As₂SnSr (P2/m) by r²SCAN+rVV10 → average volume per atom 29.3 Å^3/atom
orthorhombic lithium thiogallate by DFT-HSE06 → calculated minimum direct band gap 4.30 eV; vs experiment: optical gap = 4.02 eV (at 80 K, from a Tauc plot of absorption, on a single crystal)
MgPrSn (Pnma), (210) surface plane by RPBE → N adsorption energy (RPBE) -0.49 eV
IrPd₂Zn₃ (Cmmm) by BEEF-vdW → average volume per atom 14.5 Å^3/atom
beryllium-doped GaAs with a dopant concentration of 10^20.5 cm⁻³, grown at 900 °C and anion share 0.7 by HSE (33% exact exchange) defect energies in mass action (remark: in holes, at the solubility limit) → log10 doping limit (cm⁻³) 19.91
Si(111) surface with 2/3 ML CH₃ and 1/3 ML Br at a strain of −2% by our DFT code (LDA) (remark: counted from the hydrogen-terminated face) → induced surface stress -0.0761 N/m
magnesium plumbide (Fm3̄m), (111) surface plane by DFT-PBE → surface energy γ 0.39 J/m²
hexagonal boron nitride strained by (+1%, +2%) with C replacing the B atoms at (-1,0), (0,0), (1,0), (1,1) and the N atoms at (-1,-1), (0,-1), (1,0) and with Be replacing the B atom at (0,1) by ΔSCF with r²SCAN (spin-purified singlet) → ZPL energy 2.625 eV
IrSi₃Th (I4mm), Hᵢ center by DFT-r2SCAN → binding energy (BE) of one additional H atom -0.61 eV, partial atomic volume of a single added H atom 3.8 Å³, net cell magnetic moment change ΔM for one added H atom 0.00 μ_B
AgBiCr₂O₈ (I4̄) by r²SCAN+rVV10 → crystal density 6.20 g cm⁻³, decomposition energy ΔEd (compound minus competing phases) -31 meV per atom, cohesive energy Ec 4.58 eV/atom
AlOBr (Pca21) by r²SCAN+rVV10 → crystal density 3.42 g cm⁻³, decomposition energy ΔEd (compound minus competing phases) 29 meV per atom, cohesive energy Ec 5.09 eV/atom
Ir on GaP(110) by DFT-PBEsol → log₁₀ D(E_midgap) 14.53 per eV and cm², separation work 5.82 J/m²
Si:P (60 nm, 7.5×10²⁰ cm⁻³) on Si:B (2×10¹⁸ cm⁻³) annealed for 0.0018 s at 1250 °C with 0.4× interstitials by our DFT code (PBEsol) → extent of dopant drive-in 3.65 nm, R_□ 80.1 Ω/sq, profile abruptness at Xj 0.530 nm/decade, activated dopant concentration at the surface 41.1 10¹⁹ cm⁻³
Na₂P₂Zr (P3̄m1) by DFT-r2SCAN → crystal density 3.12 g cm⁻³, decomposition energy ΔEd (compound minus competing phases) 122 meV per atom, cohesive energy Ec 3.73 eV/atom
Ba₃Lu₂O₅Se (P4/mmm) by DFT-r2SCAN → magnetic moment per atom 0.00 μ_B/atom
MgPtF6 (R-3) by DFT-r2SCAN → self-trapping energy EST of a hole 0.76 eV, STH level depth 1.78 eV
arsenic-doped CdTe with a dopant concentration of 10^17.6 cm⁻³, grown at 500 °C and anion share 0.1 by HSE (33% exact exchange) defect energies in mass action → log10 hole carrier concentration (cm-3) 17.05, log₁₀(solubility/cm⁻³) 17.76, chemical-potential supersaturation -0.0387 eV
CuIXe (P2₁/c) by r²SCAN+D4 → magnetic moment per atom 0.00 μ_B/atom
PPd₆ (P4/mmm), (113) surface plane by DFT-r2SCAN → surface energy γ 1.52 J/m²
Ac₂CaGe₂Pt (Pnma), NSP calculation by DFT-r2SCAN → enthalpy of formation -0.91 eV/atom
phosphorus-doped CdTe with a dopant concentration of 10^16.65 cm⁻³, grown at 800 °C with anion share 0.2 and a hydrogen partial pressure of 10^0 bar by VASP (PBEsol with hybrid band edges) → log10 hole carrier concentration (cm-3) 16.57, acceptor level measured from the valence-band edge 0.0498 eV, log₁₀(solubility/cm⁻³) 18.49, chemical-potential supersaturation -0.665 eV
NdTe₄Tl (P4/nbm), face: (0 0 1) by r²SCAN+rVV10, with faces that a learned potential relaxed and DFT didn't → E_f (5 nm NP, from slabs relaxed by MLIP, not DFT) -0.732 eV/atom
lead scandium tantalate (R3) by DFT-r2SCAN → magnetic moment per atom 0.00 μ_B/atom
Ba2Pb2ZnF10 (I4/mmm), element: F, temperature: 800, vacancies: 0 by PET-MAD corrected by r²SCAN, by classical dynamics → log₁₀ of the MD-simulated 800 K F self-diffusivity D* (defect-free lattice, DFT-corrected machine-learning potential, may be an upper limit) -6.45 cm²/s, log F-ion conductivity (or upper bound) of the defect-free crystal at 800 K -1.27 log₁₀ of S/cm, Arrhenius activation energy of fluorine diffusivity in the pristine bulk crystal from MD simulations using a DFT-corrected machine-learning potential 0.78 eV